ordered Zr$_{0.5}$Ti$_{0.5}$O$_{2}$ (I$\bar{4}$m2), -1.2% uniaxial strain parallel to [110] | DFT-LDA | calculated E$_{gap}$ 2.22 eV [experimental value: unstrained Zr0.5Ti0.5O2 (alloy, Pbcn): band gap = 3.65 eV (diffuse reflectance at room temperature)]